r2SCAN+rVV10 run on alpha-PbF2 (space group Pnma), (001) surface, 15.3 Å film finished: electron affinity χ = 1.74 eV
HSE06@PBE run on demicheleite-(I) (BiSI) (space group Pnma), (010) surface, 8.3 Å film finished: electron affinity χ = 3.71 eV [observed: BiSI (Pnma): electron affinity 4.3 eV (film, nanostructure, UPS ionisation energy minus optical gap)]
revPBE run on InAl4Sb5 (indium aluminum antimonide) (space group R3m, no. 160), (11-20) face, 8.9 Å film finished: electron affinity χ = 3.72 eV
PBE run on BiSbTe3, two-dimensional structure finished: electron affinity χ = 4.43 eV
optB86b-vdW run on WMo2S6 (tungsten molybdenum sulfide) (space group Cm, no. 8), two-dimensional structure, 2 layers (remark: doubtful) finished: electron affinity χ = 4.22 eV
PBEsol run on Ge2Si3 (space group C2/m), (001) surface, 10.7 Å film, hydrogen-capped finished: electron affinity χ = 3.65 eV
HSE06@PBE run on BP (space group P-6m2), sheet, 3 layers finished: electron affinity χ = 4.11 eV
PBEsol run on MgTiO3 (magnesium titanium oxide), neutral O monovacancy in a sheet, 30-atom cell (remark: doubtful) finished: electron affinity χ = 3.10 eV